compound & space group & method & volume [Å³ per atom] & experimental value \\
\hline
sodium antimonide NaSb & No. 14 & r2SCAN+rVV10 & 29.2 & volume = 29.80 Å³/atom (diffraction) \\
nickel molybdenum oxide Ni₃Mo₇O₂₀ & No. 65 & r2SCAN+U & 11.0 & - \\
cobalt nickel phosphide CoNi₂P₂ & No. 166 & r2SCAN+rVV10 & 12.1 & - \\
BeGe₂P₂ & No. 119 & r2SCAN+rVV10 & 18.4 & - \\
CaCr2O4 & Pmma & DFT-HSE06 & 11.6 & CaCr2O4 (Pmmn): volume = 11.79 Å³/atom (diffraction) \\
TiRuTeO7 & P212121 & r2SCAN+rVV10 & 10.9 & - \\
Hf6Zr2C & P-3m1 & DFT-r2SCAN & 20.6 & - \\
intermetallic Mn₃Fe₂Pt₃ & No. 166 & DFT-r2SCAN & 14.4 & - \\